DFT (r2SCAN) predicts that BaTaAs2 [P63/mmc] has a volume of 24.4 Å³/atom.
DFT (PBEsol) predicts that CaMgSb (calcium magnesium antimonide) [I4/mmm] (under uniaxial strain of -1% in the [001] direction) has a volume of 25.9 Å³/atom.
DFT (PBEsol) predicts that Cu7S5SeTe [R3m] has a volume of 18.1 Å³/atom.
r2SCAN+D3(BJ) gives TaSe2 [P-6m2] (+3% biaxial strain in the (0001) plane) a volume of 23.2 Å³/atom. As measured, unstrained TaSe2 (P63/mmc) has a volume of 21.67 Å³/atom (diffraction).
DFT (r2SCAN) gives La2Fe2O3S2 [I4/mmm] (under uniaxial strain of +1.2% in the [110] direction) a volume of 16.3 Å³/atom.
DFT (r2SCAN) gives V2WO8 (vanadium tungsten oxide) [Cmm2] (-0.5% (001) biaxial strain) a volume of 12.8 Å³/atom.
DFT (PBEsol) gives Mn2C [Pnnm] (+0.8% uniaxial strain along [010]) a volume of 9.4 Å³/atom.
DFT (r2SCAN) gives AgTeS2 [Pmn21] a volume of 24.9 Å³/atom.
SevenNet-0 (machine-learned potential) gives intermetallic Mn5NiCu4 [P3m1] (remark: not the ground state) a volume of 11.4 Å³/atom.
DFT (r2SCAN) gives BiSbTe2O7 [C2] a volume of 16.5 Å³/atom.
DFT (PBEsol) gives Cs2Ca2PAs [P4mm] a volume of 34.7 Å³/atom.
MACE-MPA-0 (machine-learned potential) predicts that Rb2CdGeO4 [I-4] has a volume of 18.9 Å³/atom.
DFT-LDA predicts that HfZr4N5 (hafnium zirconium nitride) [I4/mmm] has a volume of 11.5 Å³/atom.
PET-OMAD-S (machine-learned potential) predicts that Hf2Nb2B3 (hafnium niobium boride) [C2/m] has a volume of 14.6 Å³/atom.
DFT (r2SCAN) gives Ca2Ni6SnC (calcium nickel tin carbide) [R-3m] a volume of 15.0 Å³/atom.
DFT (PBEsol) gives intermetallic TiOsFeAl [F-43m] a volume of 13.1 Å³/atom.